Q: What does r2SCAN give for Ta₂ScLaO₈ (No. 5) (-2% biaxial strain parallel to (100))?
A: The lattice parameter a is 6.968 angstrom, the b-axis lattice constant is 10.79 angstrom, the length of lattice vector c is 4.935 angstrom, the theoretical density is 7.691 g/cm³, the average distance from each atom to its closest neighbor is 1.961 angstrom and the minimum distance from Sc to its nearest neighbors is 2.130 angstrom.

Task: estimate the PET-OMat-S (machine-learned potential) result for MgGeN2 (I-42d) (-1.2% biaxial strain in the (110) plane).
Answer: strain energy Es 3.041 meV atom⁻¹ and half-trace of the in-plane stress tensor (compression negative) -3.335 GPa

Task: estimate the HSE06 result for Sc5GaN6 (Pmmm).
Answer: calculated band gap 1.3 eV

Q: What does HSEsol give for In₂ZnSe₄ (No. 160)?
A: The calculated band gap is 0.7 eV.
Experimentally, In2ZnSe4 (I-4) has a band gap of 1.82 eV.

Q: What does PET-OMAD-S (machine-learned potential) give for ZnHgS2 (Pmn21) (+1.5% biaxial strain in the (001) plane)?
A: The atomic volume is 23 Å^3/atom.

Task: estimate the HISS result for Li₂K₂SeTe (No. 99) (+2.4% uniaxial strain parallel to [110]).
Answer: atomic volume 27 Å^3/atom

Task: estimate the PET-OMat-S (machine-learned potential) result for NiMnF₆ (No. 148).
Answer: lowest zone-center optical phonon frequency (negative if imaginary) 121.1 cm⁻¹

Task: estimate the PBEsol result for Sc₂O₂S (No. 164) (-3% uniaxial strain parallel to [0001]).
Answer: strain energy Es 7.580 meV atom⁻¹ and axial stress under uniaxial loading (tensile positive) -5.908 GPa